First-principles data

Q: What does r²SCAN give for zinc-blende GaSb (F-43m) (+1% biaxial strain in the (001) plane)?
A: The average volume per atom is 29.0 Å³ per atom.

Q: What does PBE give for Ti2Mo2C3 (#160) (-1% biaxial strain parallel to (0001))?
A: The density of electronic states g(E) within roughly 0.2 eV on either side of the Fermi level is 0.517 states/eV per atom, the strain energy per atom is 3.685 meV atom⁻¹ and the mean in-plane normal stress in the tension-positive convention is -5.387 GPa.

When SrZrO3 (Pnma) at ambient pressure is measured, the Poisson's ratio is 0.25.
Q: What does rVV10 give for cubic SrZrO3 (#221) (external pressure of 4.5 GPa)?
A: The νH is 0.268, the polycrystalline longitudinal sound velocity is 7.554 km s⁻¹, the isotropic aggregate VS is 4.252 km s⁻¹ and the Debye temperature derived from elastic moduli is 581.3 K.

Task: estimate the r²SCAN result for ScAl3O6 (#146).
Answer: computed band gap 5.75 eV

Task: estimate the GLLB-SC result for PbSiO3 (Pm-3m) (+1.6% biaxial strain in the (111) plane, other dimensions held).
Answer: directionally averaged hole effective mass (harmonic mean) 0.642 m₀

In experiments on CoSb2O6 (P42/mnm), the ordered moment is 3.3 μB (powder, for Co, neutron diffraction).
Task: estimate the LDA result for CoSb2O6 (P42/mnm).
Answer: density of electronic states g(E) within roughly 0.4 eV on either side of the Fermi level 0.389 states/eV per atom, spin polarisation of the electronic states near the Fermi level -79.20 % and maximum site-projected spin moment 2.544 μ_B

Task: estimate the r²SCAN result for a sheet of VReS4.
Answer: ionization energy 5.78 eV

Task: estimate the PBEsol result for ZrWC (#132).
Answer: heat of formation 0.04 eV/atom

Task: estimate the PBE result for NiAs-type SnCu (P63/mmc).
Answer: density of electronic states g(E) within roughly 0.2 eV on either side of the Fermi level 0.342 states/eV per atom and ⟨vF⟩ 11.42 10⁵ m/s

Task: estimate the GFN1-xTB (tight binding) result for Mo4S5Se3 (#156) ((0001) in-plane biaxial strain of +2%, no out-of-plane cell relaxation) (remark: doubtful: it relaxed to a cell whose proportions differ from the given one's by over 8%).
Answer: strain energy per atom 7.954 meV atom⁻¹ and mean in-plane normal stress in the tension-positive convention 3.272 GPa

Q: What does PBE give for ZrSn3S3Se5 (#6) (remark: doubtful: it includes the strain energy of another functional's geometry)?
A: The heat of formation is -0.59 eV/atom.

Q: What does HSE06 give for an isolated sheet of SnPtS4?
A: The computed band gap is 2.17 eV.

Task: estimate the PBE result for InAlPSb (#160) (remark: doubtful: it includes the strain energy of another functional's geometry).
Answer: heat of formation -0.24 eV/atom

As measured, unstrained CdCO3 (R-3c) has a highest zone-centre phonon of 1393 cm⁻¹ (powder, Raman at ambient conditions).
Task: estimate the PBEsol result for otavite (CdCO3) (#167) ((0001) in-plane biaxial strain of +4.5%, no out-of-plane cell relaxation) (remark: without LO-TO splitting).
Answer: highest optical phonon frequency at Γ 1330 cm^-1

Task: estimate the MACE-MPA-0 (machine-learned potential) result for NbMoRuCo (#47) (+1.2% biaxial strain parallel to (001)).
Answer: strain energy per atom 3.065 meV atom⁻¹ and mean in-plane normal stress in the tension-positive convention 2.687 GPa

Task: estimate the MACE-MPA-0 (machine-learned potential) result for TiCoPtAl (#47).
Answer: bulk modulus 186 GPa